Computed values

formula & space group & system & functional & remark & result & observed \\
\hline
barium azide & P2$_{1}$/m, monoclinic & - & SOGGA11-X & - & computed band gap 6.84 eV & - \\
Ca$_{2}$SrBaS$_{8}$ & P422, tetragonal & - & r²SCAN & doubtful: two programs disagree under PBEsol & mean electron effective mass 0.61 m_e & - \\
ferruccite (sodium fluoroborate) & - & ε = +2.4% along [001], all other strain components zero & LDA & - & energy relative to the unstrained cell 1.764 meV/atom; uniaxial stress, positive in tension 1.846 GPa & - \\
ZnBeTe$_{2}$ & P-4m2, tetragonal & +1.5% biaxial strain parallel to (001), zero out-of-plane strain & PBEsol & - & lowest optical phonon at the zone centre (negative if imaginary) 73.25 cm⁻¹; mean electronic relative permittivity 8.223; long-wavelength refractive index (mean over directions) 2.868 & - \\
CoZrLiSi & F-43m, cubic & keeping the LiZrIrSi lattice & HSE06 & - & net magnetic moment 0.00 μB/atom & - \\
pentacene & P-1, triclinic & - & HSE06+D3 & - & volume 9.3 Å³/atom & volume = 9.61 Å³/atom (103 K, diffraction) \\
Chevrel-phase Mo$_{3}$S$_{4}$ & - & +3% shear deformation between [11-20] and [0001] & r²SCAN & - & energy relative to the unstrained cell 1.945 meV/atom; shear stress 1.078 GPa & - \\
Mg3TaAu4 & P4/mmm & on the lattice of Mg3HfAu4 & PBEsol & - & density of states within about 0.2 eV of the Fermi level 0.451 states/eV per atom; shear modulus (Hill average) 36.68 GPa; Young's modulus (Hill average) 97.42 GPa; elastic constant C11 113.8 GPa; elastic constant C12 81.82 GPa; elastic constant C13 84.62 GPa & - \\
Al$_{2}$Co$_{3}$Se$_{6}$ & R3, rhombohedral & ↑↑↓ spin order & r²SCAN & - & largest spin moment on one atom 2.322 μB & - \\
cesium cyanide & R3m, rhombohedral & - & HSE06 & - & formation energy -0.30 eV/atom & CsCN (Pm-3m): formation enthalpy = -27 kcal/mol (298 K) \\
MgTaAg6 & P4/mmm & on the lattice of MgTaPd6 & EAM (force field) & - & shear modulus (Hill average) 36.54 GPa; Young's modulus (Hill average) 102.1 GPa; elastic constant C11 175.8 GPa; elastic constant C12 166.7 GPa; elastic constant C13 153.3 GPa; elastic constant C33 188.4 GPa & - \\
SnPb$_{4}$S$_{3}$Se$_{2}$ & I4/mmm, tetragonal & - & r²SCAN & - & volume 27.5 Å³/atom & - \\